First-principles data

PET-OMat-S (machine-learned potential) gives TaMnSi₄ (C2/m) a mean atomic volume of 13.3 Å^3/atom.

PET-OMat-S (machine-learned potential) predicts that Nb₅Se₂S₂ (C2/m) has a mean atomic volume of 18.3 Å^3/atom.

DFT (PBEsol) gives Bi2Sb2Se3Te3 (C2/m) a mean atomic volume of 30.1 Å^3/atom.

PET-MAD-S 1.6 (machine-learned potential) gives orthorhombic MgGeN₂ a mean atomic volume of 11.8 Å^3/atom.

DFT (PBE) gives CuPt-ordered InGaAs₂ (R3m) a mean atomic volume of 26.7 Å^3/atom.

SevenNet-l3i5 (machine-learned potential) gives MgZnO2 (Cmmm) a mean atomic volume of 12.9 Å^3/atom.

MACE-MPA-0 (machine-learned potential) gives Pd₂NiIr₅Si₈ (Cm) a mean atomic volume of 14.3 Å^3/atom.

PET-OMat-S (machine-learned potential) gives cubic NiAs₂ a mean atomic volume of 16.2 Å^3/atom. When it is measured, the volume is 16.01 Å³/atom (diffraction).

rigid-ion Morse (force field) gives cubic perovskite BaTiO₃ a mean atomic volume of 12.8 Å^3/atom. In experiments on BaTiO3 (Pm-3m), the volume is 12.86 Å³/atom (diffraction).

DFT (PBEsol) gives Y₂CSe (R3̄m) a mean atomic volume of 19.4 Å^3/atom.

rev-vdW-DF2 gives Bi₄Se₄IBr₃ (Pm) a mean atomic volume of 31.8 Å^3/atom.

DFT (PBEsol) gives Co₃Cu (C2/m) a mean atomic volume of 10.6 Å^3/atom.

SevenNet-0 (machine-learned potential) predicts that NaLuS2 (R-3m) has a mean atomic volume of 22.0 Å^3/atom. Experiment gives NaLuS2 (R-3m) a volume of 21.49 Å³/atom (293 K, diffraction).

DFT (PBEsol) gives HfTiSn₂O₈ (Imm2) a mean atomic volume of 11.8 Å^3/atom.

PET-OMat-S (machine-learned potential) predicts that Pt₃Ni₃Ge₂Si (Pm) has a mean atomic volume of 13.8 Å^3/atom.

PBE+D3 predicts that zinc-blende CdO has a mean atomic volume of 17.0 Å^3/atom. Experiment gives CdO (Fm-3m) a volume of 12.94 Å³/atom (diffraction).

DFT (PBEsol) gives B1 RbF a mean atomic volume of 22.1 Å^3/atom. Experimentally, it has a volume of 22.43 Å³/atom (diffraction).

DFT (r2SCAN) gives Li₂ClF (P4/mmm) a mean atomic volume of 12.9 Å^3/atom.

DFT (PBEsol) gives ZrGeO4 (Pmn21) (remark: doubtful) a mean atomic volume of 18.0 Å^3/atom. As measured, ZrGeO4 (I41/a) has a volume of 10.41 Å³/atom (diffraction).

DFT (r2SCAN) gives Zn₂SnGeN₄ (Pc) a mean atomic volume of 12.4 Å^3/atom.

DFT (PBEsol) gives HfTiO₄ (Pc) a mean atomic volume of 11.4 Å^3/atom.

rigid-ion Morse (force field) gives GeTiO4 (P-421m) a mean atomic volume of 9.9 Å^3/atom.

r2SCAN+rVV10 predicts that NiBr2 (R-3m) has a mean atomic volume of 23.4 Å^3/atom. In experiments on it, the volume is 24.21 Å³/atom (diffraction).

PET-OMat-S (machine-learned potential) gives SiGe (Pmma) a mean atomic volume of 21.9 Å^3/atom.